{"formula": "HgCl", "sg": "I4/mmm", "xc": "PET-OMat-S (machine-learned potential)", "remark": "doubtful: it includes the strain energy of another functional's geometry", "E_form [eV atom⁻¹]": -0.7, "experiment": "formation enthalpy = -265 kJ/mol for Hg2Cl2 (298 K)"}
{"formula": "fluorite CeO₂", "case": "+2% biaxial strain in the (111) plane", "xc": "PBEsol", "remark": "without LO-TO splitting", "maximum zone-center phonon frequency (no LO-TO splitting) [cm-1]": 425, "experiment": "unstrained CeO2 (fluorite, Fm-3m): highest zone-centre phonon = 465 cm⁻¹"}
{"formula": "AgCuCr2O4", "sg": "C2/m", "xc": "PBEsol", "shortest bond length from O to its first coordination sphere [angstrom]": 1.889, "distance from O to its farthest first-shell neighbor [angstrom]": 2.032}
{"formula": "AuInSn", "sg": "P3m1", "xc": "PBEsol", "electronic density of states near the Fermi level (within about 0.2 eV) [states/eV per atom]": 0.430, "mean Fermi velocity ⟨vF⟩ [10⁵ m/s]": 10.81}
{"formula": "InGaSe₂", "sg": "P4/mmm", "case": "+4.5% biaxial strain in the (001) plane", "xc": "vdW-DF-cx", "frequency of the lowest Γ-point optical mode (negative values denote imaginary frequencies) [cm-1]": -37.05}
{"formula": "alpha-WC", "xc": "LDA", "atomic volume [A^3/atom]": 10, "experiment": "volume = 10.38 Å³/atom (300 K, diffraction)"}
{"formula": "BiAsSe₂Te", "case": "two-dimensional crystal, +2% biaxial strain in its plane", "xc": "TPSS", "strain energy [meV atom⁻¹]": 5.786, "mean in-plane stress (σxx + σyy)/2 (negative in compression) [N/m]": 1.569}
{"formula": "SrTiO₃", "sg": "P4mm", "xc": "HSE06+D3(BJ)", "theoretical VBM–CBM gap [eV]": 3.3, "experiment": "SrTiO3 (cubic perovskite, Pm-3m): band gap = 3.25 eV"}
{"formula": "PbAs₂S₄", "sg": "Pnma", "case": "-2.25% uniaxial strain along [001]", "xc": "PBE", "harmonic average of the effective mass of holes over crystal directions [m_e]": 0.837, "strain energy [meV atom⁻¹]": 1.311, "uniaxial stress (tension positive) [GPa]": -0.777}
{"formula": "SrFeCO₂", "sg": "P4/mmm", "case": "+1.2% biaxial strain in the (100) plane", "xc": "PBEsol", "electronic density of states near the Fermi level (within about 0.2 eV) [states/eV per atom]": 0.385, "spin polarisation of the electronic states near the Fermi level [%]": -6.43, "largest local magnetic moment (spin contribution) [Bohr magnetons]": 2.087, "strain energy [meV atom⁻¹]": 2.770, "average in-plane normal stress (+ tensile, − compressive) [GPa]": 3.330}
{"formula": "SnGeSi₄", "sg": "Imm2", "case": "-0.75% biaxial strain in the (001) plane", "xc": "LDA", "atomic volume [A^3/atom]": 22}
{"formula": "Bi", "sg": "Fm3̄m", "xc": "LAK", "remark": "doubtful: it includes the strain energy of another functional's geometry", "ΔE relative to C2/m [meV atom⁻¹]": 273.7}
{"formula": "Si₂CGe", "sg": "P3m1", "case": "-0.8% biaxial strain in the (11-20) plane", "xc": "PET-OMat-S (machine-learned potential)", "atomic volume [A^3/atom]": 15}
{"formula": "In3GaSe2S2", "sg": "P3m1", "xc": "rev-vdW-DF2", "remark": "doubtful: the gap is so narrow that the bands may be inverted", "harmonic average of the effective mass of holes over crystal directions [m_e]": 0.119}
{"formula": "SnGe₃", "sg": "P3m1", "case": "+0.8% biaxial strain in the (0001) plane", "xc": "r²SCAN", "electronic density of states near the Fermi level (within about 0.2 eV) [states/eV per atom]": 0.045}
{"formula": "MnCoV2O6", "sg": "R3", "xc": "r²SCAN", "largest local magnetic moment (spin contribution) [Bohr magnetons]": 4.330}
{"formula": "HfWC₂", "sg": "R3̄m", "case": "-1.2% biaxial strain in the (11-20) plane", "xc": "r²SCAN", "atomic volume [A^3/atom]": 11}
{"formula": "TiSO₅", "sg": "Pnma", "case": "-0.8% biaxial strain in the (001) plane", "xc": "r²SCAN", "remark": "doubtful", "harmonic average of the effective mass of holes over crystal directions [m_e]": 1.476}
{"formula": "CrFeAs", "sg": "P6̄2m", "xc": "PBE", "remark": "not the ground state", "E_form [eV atom⁻¹]": -0.1}
{"formula": "TaAlCo4", "sg": "F-43m", "xc": "PBE", "E_form [eV atom⁻¹]": -0.2}
{"formula": "CuBiO2", "sg": "P4mm", "xc": "HSEsol", "theoretical VBM–CBM gap [eV]": 0.0}
{"formula": "LiNbO3-type ZnSnO₃", "sg": "R3c", "xc": "PBEsol", "atomic volume [A^3/atom]": 11}
{"formula": "VNb₂TaO₈", "sg": "P2/m", "case": "+2% uniaxial strain along [100], other dimensions held", "xc": "PBE", "remark": "doubtful", "magnetic moment [μ_B/atom]": 0.0}
{"formula": "MgRuP₂", "sg": "R3m", "xc": "PET-OMat-S (machine-learned potential)", "frequency of the lowest Γ-point optical mode (negative values denote imaginary frequencies) [cm-1]": 65.70}